## CuAu-ordered Ga0.5Al0.5N, at 12 GPa
WC results
theoretical minimum direct energy gap: 3.299 eV

## Ca3SeC3 (#187), -1.5% uniaxial strain along [0001]
HSE06 results
theoretical minimum direct energy gap: 2.806 eV
energy relative to the unstrained structure: 1.774 meV per atom
longitudinal stress in uniaxial tension (+) or compression (−): -1.989 GPa

## ordered AlP0.75Sb0.25 (#38), -3.6% uniaxial strain along [100]
HSE06 results
theoretical minimum direct energy gap: 0.741 eV

## B3NP2 (#44)
HSE06 results
theoretical minimum direct energy gap: 2.074 eV

## ordered ZnS0.75Te0.25 (#160)
PBE0 results
theoretical minimum direct energy gap: 1.813 eV

## h-BN (#194), +3.6% uniaxial strain along [1-100], other dimensions held
r2SCAN+rVV10 results
theoretical minimum direct energy gap: 4.976 eV
experiment: BN (hexagonal (h-BN), P63/mmc): smallest direct gap 6.4 eV (film, 300 K, photocurrent spectroscopy)

## Al4P3As (P-4m2)
DD-RSH-CAM results
theoretical minimum direct energy gap: 2.292 eV

## BaSnF6 (#225), -0.8% biaxial strain in the (001) plane
GGA-PBEsol results
theoretical minimum direct energy gap: 5.915 eV

## KNaTiF6 (P312)
HSE06 results
theoretical minimum direct energy gap: 7.320 eV

## K2PtC2 (#164)
rMS-RPBEl results
theoretical minimum direct energy gap: 0.963 eV

## BaSi6N8O (#44), -1.2% biaxial strain in the (001) plane
r²SCAN results
theoretical minimum direct energy gap: 4.960 eV

## Pb3CdSTe3 (#38), on the lattice of Pb3ZnSTe3
HSE06 results
theoretical minimum direct energy gap: 0.955 eV

## CsAuF6 (#166), +1% biaxial strain in the (0001) plane
GGA-PBEsol results
theoretical minimum direct energy gap: 2.419 eV

## CaHfO3 (#148)
PBE0+SOC results
theoretical minimum direct energy gap: 7.449 eV

## InHBr (Immm)
DSH results
theoretical minimum direct energy gap: 2.672 eV

## CsRb2Na3Sb2 (#166)
r2SCANh results
theoretical minimum direct energy gap: 1.169 eV

## CdY2SiO6 (R-3)
HSE06 results
theoretical minimum direct energy gap: 5.695 eV

## elpasolite Cs2LiYBr6
HSE06 results
theoretical minimum direct energy gap: 5.372 eV
experiment: band gap 5.7 eV

## MgTiN2 (#62)
r²SCAN results
theoretical minimum direct energy gap: 0.931 eV

## HfZrO4 (Cmmm), at 6 GPa
revM06 results
theoretical minimum direct energy gap: 7.502 eV

## zinc-blende ZnS (F-43m), +1% biaxial strain in the (110) plane
DD-PBE0 results
theoretical minimum direct energy gap: 3.261 eV
experiment: unstrained ZnS (sphalerite, F-43m): band gap 3.6 eV (at Γ)

## C (#227), -2.4% uniaxial strain along [111]
LDA results
theoretical minimum direct energy gap: 5.386 eV
experiment: unstrained C (Fd-3m): smallest direct gap 7.3 eV (ultraviolet reflectance with Kramers-Kronig analysis)

## KNa4CuO2Se (#123), -1.5% uniaxial strain along [001]
N12 results
theoretical minimum direct energy gap: 1.806 eV

## Cs2RbScF6 (#225), on the lattice of Cs2RbAlF6
HSE06 results
theoretical minimum direct energy gap: 9.538 eV